Task: estimate the HSE06 hybrid DFT result for WMoSn (I4/mmm) (-0.5% biaxial strain in the (001) plane).
Answer: electronic density of states near the Fermi level (within about 0.2 eV) 0.219 states/eV per atom, elastic strain energy 1.282 meV per atom and average in-plane normal stress (+ tensile, − compressive) -1.987 GPa

Q: What does HISS give for Ba3FeBi2O9 (P-3m1) (+6.75% shear strain between [11-20] and [1-100])?
A: The electronic density of states near the Fermi level (within about 0.4 eV) is 0.058 states/eV per atom, the spin polarization around the Fermi energy is -37.70 %, the largest on-site spin moment is 4.156 μB, the elastic strain energy is 17.13 meV per atom and the shearing stress is 5.580 GPa.

Q: What does DFT (PBEsol) give for Sr$_2$HgF$_6$ (Immm)?
A: The VRH shear modulus G is 22.96 GPa, the VRH Young's modulus is 62.93 GPa, the highest phonon frequency at q = 0 for the cell used in the calculation is 342.6 cm-1, the ν (Hill average) is 0.370, the polycrystalline longitudinal elastic wave velocity v$_l$ is 4.351 km s⁻¹ and the v$_t$ (polycrystal) is 1.974 km s⁻¹.

Task: estimate the DFT (PBEsol) result for K$_2$Te$_5$ (C2/m).
Answer: formation enthalpy -0.51 eV/atom

Q: What does DFT (PBEsol) give for zinc-blende ZnO?
A: The orientation-averaged phonon thermal conductivity at 300 K is 52.65 W m⁻¹ K⁻¹ and the average κ$_L$ at 300 K (isotopically pure) is 59.14 W m⁻¹ K⁻¹.
Measurements on ZnO (P63mc) find a thermal conductivity of 54 W/(m K) (300 K, handbook value).

Q: What does DFT (PBEsol) give for Ag$_2$CuGeS$_4$ (I$\bar{4}$) (remark: without LO-TO splitting)?
A: The highest-frequency Γ mode without LO–TO splitting is 357 cm-1.

Task: estimate the SevenNet-l3i5 (machine-learned potential) result for Ta$_4$W$_3$ (P6/mmm).
Answer: VRH shear modulus G 41.59 GPa, VRH Young's modulus 117.5 GPa, stiffness matrix element C11 316.9 GPa, stiffness matrix element C12 216.2 GPa, stiffness matrix element C13 168.9 GPa and stiffness matrix element C33 285.5 GPa

Task: estimate the HSE06 hybrid DFT result for WTi$_5$ (R32).
Answer: calculated bandgap energy 0.00 eV

Q: What does HSE06 hybrid DFT give for Zr$_4$CSb$_2$P (P$\bar{3}$m1)?
A: The volume per atom is 19.3 Å³/atom.

Task: estimate the PET-MAD-S 1.6 (machine-learned potential) result for Ti$_2$W$_5$ (R$\bar{3}$m).
Answer: stiffness matrix element C44 83.25 GPa, ν (Hill average) 0.312, polycrystalline longitudinal elastic wave velocity v$_l$ 4.623 km s⁻¹, v$_t$ (polycrystal) 2.414 km s⁻¹ and Debye temperature from elastic wave velocities 319.3 K

Q: What does HSE12s give for lead diselenide (PbSe$_2$) (I4/mcm) (at 1 GPa)?
A: The volume per atom is 26.5 Å³/atom.

Task: estimate the DFT (PBEsol) result for AgNaCdSiS$_4$ (I$\bar{4}$).
Answer: stiffness matrix element C13 43.91 GPa, stiffness matrix element C33 76.93 GPa, stiffness matrix element C44 14.72 GPa, ν (Hill average) 0.370, polycrystalline longitudinal elastic wave velocity v$_l$ 4.457 km s⁻¹ and v$_t$ (polycrystal) 2.022 km s⁻¹